DFT results

formula	space group	system	theory	volume per atom [Å³/atom]	measured
MgScZnGa	Pmmm, no. 47	-	r2SCAN+SOC	18.0	-
PtIrNi2Al4	Pmm2, no. 25	-	r²SCAN	12.9	-
ordered In0.25Al0.5Ga0.25P0.25Sb0.75	Cm, no. 8	-	PBEsol	27.8	-
HfNbMo2C4	Cmmm, no. 65	-	r2SCAN+SOC	11.0	-
SnCdSe2	P-4m2	-	PET-OMat-S (machine-learned potential)	34.1	-
2H-SnS2	P-3m1	-	rev-vdW-DF2	23.0	-
CoRh4Ti5	P4/mmm, no. 123	-	r2SCAN+rVV10	14.3	-
Ti3Pb	P63/mmc	-	MACE-MPA-0 (machine-learned potential)	18.6	-
RhPtNiAl3	P3m1	-	BEEF-vdW	13.6	-
RbAuC2	P4_2/mmc, no. 131	-	HSE06	28.1	-
L12 Pt3In	Pm-3m	+1.6% biaxial strain in the (111) plane	r²SCAN	16.4	unstrained Pt3In (Pm-3m): volume 15.86 Å³/atom (diffraction)
Ga2SiS	I-42d, no. 122	-	r2SCAN-L	21.6	-